Computed values

In₃Al₂Sb₅ (Cm) was studied in DFT-r2SCAN, where its density equals 5.110 g/cm³, its mean distance to the nearest neighbour equals 2.720 Å, its lattice constant a equals 15.00 Å, its lattice constant b equals 4.526 Å, its lattice constant c equals 11.08 Å and its β of the conventional cell equals 119.5 °. Within DFT-r2SCAN, HfAuZn₄ (P6/mmm) is found to have a density of 11.19 g/cm³, a mean distance to the nearest neighbour of 2.618 Å, a lattice constant a of 4.300 Å, a lattice constant c of 5.902 Å and a mean distance from the Hf site to its 14 nearest neighbours of 2.901 Å. Within r2SCAN+D3(BJ), As₄O₂S₂TeSe (Cm) is found to have a density of 4.780 g/cm³, a mean distance to the nearest neighbour of 2.123 Å, a lattice constant a of 10.92 Å, a lattice constant b of 3.943 Å, a lattice constant c of 9.911 Å and a β of the conventional cell of 101.4 °. Within DFT-HSE06, LiAgMgSiSe3Te (P1) is found to have a density of 4.273 g/cm³, a mean distance to the nearest neighbour of 2.430 Å, a lattice constant a of 5.841 Å, a lattice constant b of 5.863 Å, a lattice constant c of 7.267 Å and a mean distance from the Mg site to its 4 nearest neighbours of 2.671 Å. Ti₅Pt (Cmmm) was studied in DFT-PBEsol, where its density equals 7.545 g/cm³, its mean distance to the nearest neighbour equals 2.705 Å, its lattice constant a equals 4.289 Å, its lattice constant b equals 13.48 Å, its lattice constant c equals 3.306 Å and its mean distance from the Ti site to its first shell of neighbours equals 2.917 Å. Li₂ZrO₃ (C2/c) was studied in DFT-r2SCAN, where its density equals 3.548 g/cm³, its mean distance to the nearest neighbour equals 1.925 Å, its lattice constant a equals 10.15 Å, its lattice constant b equals 5.644 Å, its β of the conventional cell equals 124.2 ° and its mean distance from the Zr site to its 3 nearest neighbours equals 2.005 Å. In experiments on Li2ZrO3 (C2/c), the density is 4.15 g/cm³ (298 K, theoretical density) and a = 5.422, b = 9.022, c = 5.419 Å (neutron powder diffraction, on the paper's own axes). Within DFT-r2SCAN, TaNb₃Ga₂B₂ (Cm) is found to have a density of 8.544 g/cm³, a mean distance to the nearest neighbour of 2.379 Å, a lattice constant a of 13.90 Å, a lattice constant b of 3.179 Å, a lattice constant c of 5.509 Å and a β of the conventional cell of 97.62 °. Within DFT-r2SCAN, Ba₂CuIn (Fm-3m) is found to have a density of 5.340 g/cm³, a mean distance to the nearest neighbour of 3.576 Å, a lattice constant a of 8.259 Å and a mean distance from the Cu site to its 8 nearest neighbours of 3.576 Å. Within rVV10, LuGeTe₃ (P-31m) is found to have a density of 6.262 g/cm³, a mean distance to the nearest neighbour of 2.696 Å, a lattice constant a of 7.318 Å, a lattice constant c of 7.209 Å and a mean distance from the Lu site to its 6 nearest neighbours of 3.084 Å. Ba₂SiO₄ (I4/mmm) was studied in DFT-HSE06, where its density equals 6.264 g/cm³, its mean distance to the nearest neighbour equals 2.063 Å, its lattice constant a equals 3.866 Å, its lattice constant c equals 13.01 Å and its mean distance from the Si site to its 6 nearest neighbours equals 1.868 Å. As measured, Ba2SiO4 (Pnma) has a density of 5.4 g/cm³. Within DFT-r2SCAN, Mg₃ZnSi₄O₁₂ (C2) is found to have a density of 2.641 g/cm³, a mean distance to the nearest neighbour of 1.682 Å, a lattice constant a of 10.91 Å, a lattice constant b of 10.80 Å, a lattice constant c of 5.451 Å and a β of the conventional cell of 120.0 °. TiIrP (P-62m) was studied in DFT-PBEsol, where its density equals 10.94 g/cm³, its mean distance to the nearest neighbour equals 2.412 Å, its lattice constant a equals 6.194 Å, its lattice constant c equals 3.715 Å and its mean distance from the Ti site to its 15 nearest neighbours equals 2.879 Å. Within DFT-r2SCAN, RbLi₅O₆ (Imm2) is found to have a density of 2.651 g/cm³, a mean distance to the nearest neighbour of 1.766 Å, a lattice constant a of 4.300 Å, a lattice constant b of 10.47 Å, a lattice constant c of 6.016 Å and a mean distance from Rb to its 6 nearest neighbours of 2.756 Å. CrCo₂ (Immm) was studied in DFT-PBEsol, where its density equals 9.113 g/cm³, its mean distance to the nearest neighbour equals 2.432 Å, its lattice constant a equals 2.432 Å, its lattice constant b equals 3.459 Å, its lattice constant c equals 7.358 Å and its mean distance from the Cr site to its 12 nearest neighbours equals 2.444 Å. Within DFT-r2SCAN, TlInTe₂ (I-4m2) is found to have a density of 6.669 g/cm³, a mean distance to the nearest neighbour of 3.029 Å, a lattice constant a of 4.344 Å, a lattice constant c of 15.16 Å and a mean distance from the Tl site to its 8 nearest neighbours of 3.663 Å. SnHf₂SiO₈ (C2/m) was studied in DFT-r2SCAN, where its density equals 7.828 g/cm³, its mean distance to the nearest neighbour equals 1.905 Å, its lattice constant a equals 9.224 Å, its lattice constant b equals 6.165 Å, its lattice constant c equals 4.713 Å and its β of the conventional cell equals 90.26 °.